Calculated properties

Cl1 P1 Zr1 (space group P-4m2), under 1 GPa by HSE06 => calculated band gap 1.27 eV
B1 PbTe by PBE0 => calculated band gap 1.74 eV; vs measured: band gap = 0.31 eV (rock salt, 300 K)
C1 N4 Ti4 W1 (space group Imm2) by PBE => calculated band gap 0.00 eV
Bi3 Sb1 Te6 (space group Pm), uniaxial [100] strain of -1.2% by r2SCAN+D3(BJ) => calculated band gap 0.61 eV
LaScAl2O6 (space group P-3m1) by PBE0 => calculated band gap 5.83 eV
Pt1 S4 Sn1, 2D form, +3.6% in-plane biaxial strain by HSE06@PBE => calculated band gap 2.24 eV
Cs2 I6 Pd1 (space group I4/mmm), -0.5% equibiaxial strain in (001) by PBEsol (remark: doubtful) => calculated band gap 0.17 eV
Ge3 O8 Sn3 Zn2 (space group P4mm) by HSE06 => calculated band gap 1.50 eV
1T-SnSe2 (space group P-3m1) by HSE03 => calculated band gap 0.78 eV; vs measured: band gap = 1.02 eV
Ga2AlN3 (space group P63mc) by PBE0@PBE => calculated band gap 4.49 eV; vs measured: Ga2AlN3 (alloy, P63mc): band gap = 4.09 eV (film, photoluminescence peak)
MgAl (space group P-6m2) by WC => calculated band gap 0.00 eV; vs measured: MgAl (phase not stated): band gap = 0 eV (metallic, no gap)
Cd1 Se2 Zn1 (space group P3m1), at the lattice parameters of CdZnS2 by HSE06@PBE => calculated band gap 1.89 eV; vs measured: unstrained Cd1 Se2 Zn1 (alloy, F-43m): band gap = 2.1 eV (experimental value quoted from Adachi's 2009 compilation)
LaBiSc2O6 (space group P3m1), at 7.5 GPa by PBE => calculated band gap 2.06 eV
Ga4 S1 Se3 (space group P3m1), +2% uniaxial deformation along [1-100], cell otherwise fixed by HSE06@PBE => calculated band gap 1.42 eV
O1 S1 Zr1 (space group P-4m2), under 5 GPa by GW (G₀W₀@PBE) => calculated band gap 2.03 eV
Ge1 O8 Si2 Sn1 (space group Immm), [001], [100] shear strain component = +1.5% by PBE => calculated band gap 1.84 eV
rocksalt YN (space group Fm-3m) by HSE06 => calculated band gap 1.07 eV; vs measured: band gap = 1.5 eV
BaCaHf2O6 (space group Pmm2) by HSE06@PBE => calculated band gap 5.42 eV
O3 Pd1 Sr2 (space group Immm), +1.2% equibiaxial strain in (001) by HSE06@PBE => calculated band gap 1.91 eV
Al3 As2 P1 (space group P3m1), at the lattice parameters of Ga3PAs2 by LDA => calculated band gap 1.26 eV
monoclinic NbTe2 (space group C2/m), +0.8% equibiaxial strain in (001) by r2SCAN+rVV10 => calculated band gap 0.00 eV; vs measured: unstrained NbTe2 (C2/m): band gap = 0 eV (a metal, no gap)
Mg3 Se4 Zn1 (space group Cmmm) by HSE06@PBE => calculated band gap 1.21 eV
Se (space group C2/m), under 0.5 GPa by LDA => calculated band gap 0.00 eV; vs measured: Se (grey (trigonal), P3121) at ambient pressure: band gap = 1.8 eV
Ba1 O6 Pb1 Sn2 (space group I4mm), at the lattice parameters of BaPbTi2O6 by HSE06 => calculated band gap 3.60 eV
Al4 Mg1 O8 Zn1 (space group F-43m), (001)-plane biaxial strain: +2.25%, cell clamped out of plane by PBE0@PBE => calculated band gap 6.47 eV
As3 B2 In1 (space group Fmm2) by rVV10 => calculated band gap 0.00 eV
CaCdO2 (space group P4/mmm) by PBE+SOC => calculated band gap 0.49 eV; vs measured: Cd0.5Ca0.5O (alloy, Fm-3m): optical gap = 2.83 eV
Cr1 Mo1 O6 (space group Amm2) by BLYP => calculated band gap 1.62 eV
Ge2 N2 O1 (space group Cmc2_1), -3% equibiaxial strain in (010) by PBE => calculated band gap 2.80 eV
K2 Mo1 O6 Ti1 (space group P4/mmm), under 15 GPa by PBEsol => calculated band gap 0.00 eV
CaFeCoP2 (space group I-4m2), on the lattice of CaFeCoAs2 by PBE => calculated band gap 0.00 eV
rocksalt ScN (space group Fm-3m) by SCAN => calculated band gap 0.31 eV; vs measured: band gap = 0.9 eV